| crystal | space group | theory | remark | calculated bandgap energy [eV] | experiment |
|---|---|---|---|---|---|
| CoAsTe | P213 | DFT-HSE06 | - | 1.03 | - |
| Ba₂₆YO₂₆N | P3̄m1 | r2SCAN0 | - | 2.71 | - |
| Na₂TiN₂ | Ibam | DFT-r2SCAN | - | 2.14 | - |
| AlPaBr₈ | Pm | DFT-HSE06 | - | 3.18 | - |
| ScAl₇O₁₂ | R3c | DFT-HSE06 | - | 7.48 | - |
| Ga₂W₃Mo₃Te₆ | P6̄ | DFT-HSE06 | - | 0.28 | - |
| Sr₃SnNb₈O₂₄ | P1̄ | DFT-HSE06 | - | 3.16 | - |
| Li₄Ho₃ScTe₈ | R3̄m | DFT-HSE06 | 4f levels left out | 1.37 | - |
| La₂MgNiO₆ | R3̄ | DFT-r2SCAN | - | 1.66 | - |
| half-Heusler HfNiSn | F4̄3m | DFT-HSE06 | - | 0.46 | band gap 0.49 eV (roughly, above 200 K, from the activation of conduction, on a single crystal) |
| Li₁₂Mg₃Zr₆N₁₄ | P3̄ | DFT-HSE06 | - | 3.13 | - |
| TiB4 | P6/mmm | DFT-r2SCAN | - | 0.00 | - |
| GaSbO₄ | I4₁md | DFT-HSE06 | - | 2.84 | - |
| In₅Ga₂AlAs₈ | I4̄m2 | DFT-HSE06 | - | 0.73 | - |
| phenacite-type LiZnAsO₄ | - | DFT-r2SCAN | - | 3.85 | - |
| LaAc₂BiO₄Te₂ | Cm | r2SCAN+rVV10 | - | 1.49 | - |